Computed values

HSE06 predicts that orthorhombic zinc metavanadate [Amm2, no. 38] has a calculated widest gap near the Fermi level of 3.305 eV and a calculated gap between filled and empty levels of 3.305 eV. When ZnV2O6 (C2/m) is measured, the band gap is 2.09 eV (powder, diffuse reflectance).
DSH predicts that a neutral missing Cs atom (V(Cs)) in monoclinic Cs1 Li1 Mg1 S2 [C2/m, no. 12] (30-atom supercell) has a calculated widest gap near the Fermi level of 4.177 eV, a net spin moment of the cell of 1 μB and a largest spin moment on one atom of 0.117 μB.
HSE06+D3(BJ) predicts that I at the Se position (I(Se)) (site 2 of 2) in hexagonal zirconium diselenide [P6_3/mmc, no. 194] (1/24 substitution) has a calculated widest gap near the Fermi level of 0.558 eV and a calculated gap between filled and empty levels of 0.000 eV. In the lab, undoped ZrSe2 (C6 (CdI2 type), P-3m1) shows an optical gap of 1.2 eV (298 K).
DD-r²SCANH predicts that 2H-YCuO2 [P63/mmc] has a calculated widest gap near the Fermi level of 4.513 eV and a calculated gap between filled and empty levels of 4.513 eV. Experimentally, YCuO2 (phase not stated) has an optical gap of 3.5 eV.
HISS gives a neutral missing Cl atom (V(Cl)) (2-fold site) in a sheet of Cl3 Li1 Zn1 (40-atom supercell) a calculated widest gap near the Fermi level of 2.618 eV, a calculated gap between filled and empty levels of 2.123 eV, a net spin moment of the cell of 1 μB and a largest spin moment on one atom of 0.109 μB.
HSE06 predicts that orthorhombic Mg1 O3 V1 [Cmcm, no. 63] (remark: doubtful) has a calculated widest gap near the Fermi level of 4.037 eV.
HSE06 gives tetragonal Br4 I2 Pd1 Rb2 [I4/mmm, no. 139] a calculated widest gap near the Fermi level of 1.299 eV and a calculated gap between filled and empty levels of 1.299 eV.
HSE06 gives orthorhombic Ag1 S1 Sr1 Te2 Y1 [Cmcm, no. 63] a calculated widest gap near the Fermi level of 1.640 eV and a calculated gap between filled and empty levels of 1.640 eV.
HSE06 gives P at the O position (P(O)) (site 2 of 3) in monoclinic Cs1 H3 Li2 O3 [P2_1/m, no. 11] (doped with 4.17% phosphorus) a calculated widest gap near the Fermi level of 2.094 eV, a calculated gap between filled and empty levels of 1.815 eV, a net spin moment of the cell of 1 μB and a largest spin moment on one atom of 0.114 μB.
B1WC gives Bi at the Se position (Bi(Se)) (next to 3 Ba, 1 Ca and 2 Sn) in monoclinic Ba2 Ca1 Se4 Sn1 [P2/m, no. 10] (1/16 substitution) a calculated widest gap near the Fermi level of 1.207 eV, a net spin moment of the cell of 1 μB and a largest spin moment on one atom of 0.198 μB.
HSE06 predicts that Ga2AlAs3 [Cc] has a calculated widest gap near the Fermi level of 1.764 eV and a calculated gap between filled and empty levels of 1.764 eV.
HISS+SOC predicts that Ga6AlP4As3 [Imm2] has a calculated widest gap near the Fermi level of 2.214 eV and a calculated gap between filled and empty levels of 2.214 eV.
HSE06 gives InGa5PAs5 [P2] a calculated widest gap near the Fermi level of 1.247 eV and a calculated gap between filled and empty levels of 1.247 eV.
SCAN+rVV10 gives neutral interstitial F (F(i)) in trigonal Cr1 F6 Li1 Sr1 [P312, no. 149] (27-atom supercell) (remark: doubtful) a calculated widest gap near the Fermi level of 1.300 eV.
HSE06 predicts that neutral antisite Zr on the Hf sublattice (Zr(Hf)) in trigonal Hf1 S6 Zr2 [P-3m1, no. 164] (36-atom supercell) has a calculated widest gap near the Fermi level of 0.593 eV and a calculated gap between filled and empty levels of 0.593 eV.
HSE06 gives a neutral missing Cd atom (V(Cd)) (next to 4 Te) in rhombohedral Cd3 Hg2 Se1 Te4 [R3m, no. 160] (40-atom supercell) a calculated widest gap near the Fermi level of 0.552 eV and a calculated gap between filled and empty levels of 0.000 eV.